crystal & space group & case & measured & method & volume [Å³ per atom] \\
\hline
hcp Cd & P63/mmc & -0.75% biaxial strain in the (10-10) plane & unstrained Cd (P63/mmc): volume = 21.59 Å³/atom (diffraction) & DFT (PBEsol) & 20.7 \\
KLiTe & P4/nmm & - & volume = 30.12 Å³/atom (diffraction) & DFT (PBEsol) & 28.9 \\
D022 TaAl3 & I4/mmm & at 6 GPa & TaAl3 (I4/mmm) at ambient pressure: volume = 15.75 Å³/atom (293 K, diffraction) & DFT (r2SCAN) & 15.0 \\
TiSiC2 & P-4m2 & +2% biaxial strain in the (110) plane & - & PET-OMat-S (machine-learned potential) & 12.1 \\
delta′-niobium nitride & P63/mmc & +2.4% biaxial strain in the (0001) plane & unstrained NbN (P63/mmc): volume = 10.55 Å³/atom (diffraction) & DFT (r2SCAN) & 11.0 \\
hexagonal-diamond Ge & P63/mmc & at 3 GPa & Ge (Fd-3m) at ambient pressure: volume = 22.64 Å³/atom (298 K, diffraction) & Tersoff (force field) & 21.8 \\
NiCuAl & I4mm & - & - & BLYP & 12.7 \\
wolframite-type scandium tantalate & - & - & - & DFT (LDA) & 11.3 \\
Na3Li5O4 & P-43m & - & - & PET-OMAD-S (machine-learned potential) & 10.5 \\
MgZnO2 & R-3m & +1.5% biaxial strain in the (0001) plane & - & DFT (LDA) & 9.4 \\
C (carbon) & Fd-3m & - & volume = 5.67 Å³/atom (diffraction) & DFT (r2SCAN) & 5.6 \\
TiNbCo6 & P-6m2 & - & - & DFT (r2SCAN) & 11.4 \\
cubic strontium chloride & - & - & volume = 28.30 Å³/atom (diffraction) & DFT (PBE) & 29.4 \\
C15 yttrium dialuminide & - & - & - & optB88-vdW & 20.3 \\
rock-salt PbSe & Fm-3m & at 6 GPa & PbSe (Fm-3m) at ambient pressure: volume = 28.67 Å³/atom (298 K, diffraction) & PET-OMAD-S (machine-learned potential) & 25.7 \\
α-germanium telluride & - & - & GeTe (Fm-3m): volume = 27.16 Å³/atom (diffraction) & DFT (PBEsol) & 26.2 \\
Al2GaN3 & Immm & - & - & DFT (PBE) & 8.9 \\
ordered Sc0.25Ga0.25Al0.5N & P-42m & +1.2% biaxial strain in the (001) plane & - & PW91 & 12.0 \\
AlB2-type lutetium diboride & - & - & volume = 11.26 Å³/atom (diffraction) & DFT (LDA) & 10.6 \\
TiMo3 & Cmmm & - & - & DFT (r2SCAN) & 15.8 \\
NiAgCu2 & P4/mmm & - & - & DFT (PBEsol) & 12.4 \\
chalcopyrite lithium gallium telluride & - & at 0.5 GPa & - & PET-OMAD-S (machine-learned potential) & 28.8 \\
ordered Cd0.5Zn0.5Se & P-4m2 & -3% uniaxial strain along [001] & - & PET-OMAD-S (machine-learned potential) & 25.0 \\
BeSO4 & I-4 & - & volume = 11.59 Å³/atom (diffraction) & DFT (LDA) & 11.3 \\